Computed values

Formula & Symmetry & System & experiment & Method & Remark & Result \\
\hline
rutile MgF2 & P42/mnm & at 10 GPa & MgF2 (P42/mnm) at ambient pressure: band gap = 12.4 eV (reflectance) & hybrid DFT (HSE06) & - & theoretical Eg^dir 10.10 eV \\
ScGe₂NbO₆ & Amm2 & -1% (001) biaxial strain & - & DFT-PBE & - & longest Nb–X distance (X = first-shell neighbor) 2.004 Å; strain perpendicular to the (001) plane 1.162 % \\
MnFeGa₄O₈ & F-43m & -2.4% [110] uniaxial strain & - & PET-OMat-S (machine-learned potential) & not the ground state & atomic volume 11.1 Å^3/atom \\
cubic perovskite BaSnO₃ & - & +1% [111] uniaxial strain & - & DFT-PBEsol & - & frequency of the lowest Γ-point optical mode (negative values denote imaginary frequencies) 117.2 cm^-1 \\
zinc blende GaN & - & - & electronic permittivity = 5.35 (zinc blende, single crystal, 300 K) & DFT-PBEsol & - & mean clamped-ion dielectric constant 5.936 \\
CrTiCN & Cm & P = 4.5 GPa & - & CHGNet 0.3.0 (machine-learned potential) & - & atomic volume 9.0 Å^3/atom \\
LaAgOS & P3m1 & +3.6% uniaxial strain along [1-100] & - & DFT-PBEsol & - & E(ε) − E(0) 3.490 meV per atom; axial stress under uniaxial loading (tensile positive) 1.659 GPa \\
NbWSe₃Te & P3m1 & +1% [1-100] uniaxial strain & - & rev-vdW-DF2 & - & density of electronic states g(E) within roughly 0.2 eV on either side of the Fermi level 0.540 states/eV per atom; E(ε) − E(0) 0.866 meV per atom; axial stress under uniaxial loading (tensile positive) 1.374 GPa \\
Ti₂TaMoCo₈ & P3m1 & - & - & EAM (force field) & - & single-crystal elastic constant C44 46.95 GPa \\
Zn3SeTe2 & P3m1 & - & - & DFT-PBEsol & - & formation energy -0.46 eV/atom \\
zinc blende SnC & F-43m & -0.8% [110] uniaxial strain & - & PBEsol+D3(BJ) & - & E(ε) − E(0) 0.815 meV per atom; axial stress under uniaxial loading (tensile positive) -1.900 GPa \\
K2TaBiO6 & Fm-3m & - & - & DFT-PBEsol & doubtful & static k value 27.1 \\
B₅NP₄ & Cm & -1% [010] uniaxial strain & - & GFN1-xTB (tight binding) & - & me* 0.78 m₀ \\
ZrGe₂SiO₈ & Cmm2 & - & - & DFT-PBEsol & - & theoretical Eg^dir 2.226 eV \\
InBSbAs & R3m & - & - & DFT-PBE & - & theoretical Eg 0.00 eV \\
Ag₄C₂N₃F₃ & P-62m & - & - & vdW-DF2 & doubtful: it relaxed to a cell whose proportions differ from the given one's by over 8% & density of electronic states g(E) within roughly 0.4 eV on either side of the Fermi level 0.433 states/eV per atom \\
Sc4RuZnGa2 & R-3m & - & - & PET-OMAD-S (machine-learned potential) & without LO-TO splitting & highest phonon wavenumber at q = 0 (without LO–TO splitting) 253 cm^-1 \\
Al₃PAs₂ & I-4m2 & - & - & LAK & - & single-crystal elastic constant C13 54.26 GPa; single-crystal elastic constant C33 126.0 GPa; single-crystal elastic constant C44 63.85 GPa; νH 0.232; estimated Vickers hardness (empirical correlation) 7.646 GPa; longitudinal wave speed cL in a polycrystal 6.725 km s⁻¹ \\
PtSi & P4/nmm & - & PtSi (Pnma): formation enthalpy = -120 kJ/mol (298.15 K) & DFT-PBEsol & - & formation energy -0.69 eV/atom \\
cubic perovskite CsCdBr₃ & Pm-3m & lattice parameters set to CsGeBr₃ values & unstrained CsCdBr3 (P63/mmc): optical gap = 4.1 eV (experimental value quoted from earlier work) & DFT (LDA) & - & theoretical Eg 0.56 eV \\
ZnSn₃O₄ & I4mm & - & - & PBE+U+D3(BJ)-ATM & - & atomic volume 17.2 Å^3/atom \\
NaHgSb & P6₃/mmc & - & - & DFT-PBE & - & mass per unit volume 6.282 g/cm3; ⟨dNN⟩ 3.060 Å; cell length a 4.844 Å; c-axis lattice parameter 8.985 Å; mean Na-site bond distance (CN = 12) 3.587 Å \\
GeSi₂N₄ & P2₁/m & -1% (010) biaxial strain & - & DFT-PBEsol & - & longest Si–X distance (X = first-shell neighbor) 1.749 Å \\
TiGeO₄ & Cmmm & +1% (010) biaxial strain & - & rigid-ion Morse (force field) & - & atomic volume 10.1 Å^3/atom \\